According to rSCAN, Ti4CN (I-4m2) (+0.5% biaxial strain in the (001) plane) has a DOS near E_F (about ±0.2 eV) of 0.494 states/eV per atom, a ΔE vs. the undeformed cell of 0.879 meV/atom and a mean in-plane stress (negative in compression) of 2.307 GPa. At the PET-MAD-S 1.6 (machine-learned potential) level, Ta4WVC6 (P3m1) (-2.4% biaxial strain in the (0001) plane) shows a ΔE vs. the undeformed cell of 16.47 meV/atom and a mean in-plane stress (negative in compression) of -10.70 GPa. At the PET-MAD-S 1.6 (machine-learned potential) level, rhombohedral GeSe (R3m) (remark: doubtful: it relaxed to a cell whose proportions differ from the given one's by over 8%; without LO-TO splitting) shows a highest-frequency Γ mode without LO–TO splitting of 176 cm⁻¹. When GeSe (gamma, hexagonal layered, P63mc) is measured, the highest zone-centre phonon is 269 cm⁻¹ (Raman spectroscopy). According to EAM (force field), AgNi (P3m1) has a cell volume per atom of 14.5 Å³/atom.